Rb3La2NdTe6 [C2/m]
functional: r²SCAN+rVV10
mean atomic volume: 39.9 Å^3/atom

C10H17ON [P1]
functional: r²SCAN+rVV10
mean atomic volume: 8.0 Å^3/atom
lab value: volume = 8.70 Å³/atom (298 K, diffraction)

Pt2RhSn [P4/mmm]
functional: r2SCAN
mean atomic volume: 15.8 Å^3/atom

Ba3Pb(BO3)3 [R-3]
functional: r2SCAN
mean atomic volume: 14.7 Å^3/atom

HoSeF [Pnma]
functional: r2SCAN
mean atomic volume: 20.9 Å^3/atom

Ba3AgBi6Se13 [P2_1/m]
functional: r²SCAN+rVV10
mean atomic volume: 29.2 Å^3/atom

La5Si3O [I4/mcm]
functional: r2SCAN
mean atomic volume: 26.2 Å^3/atom

Sc3Pd4Cu [R-3m]
functional: r2SCAN
mean atomic volume: 16.6 Å^3/atom

Mn2CoIr9 [P4/mmm]
functional: r2SCAN
mean atomic volume: 13.8 Å^3/atom

Cs2HgBr3Cl [Immm]
functional: r²SCAN+rVV10
mean atomic volume: 37.4 Å^3/atom

Sn4SbAs2 [I-42m]
functional: r²SCAN+rVV10
mean atomic volume: 29.8 Å^3/atom

Ba8RhAu2 [C2/m]
functional: r²SCAN+rVV10
mean atomic volume: 49.3 Å^3/atom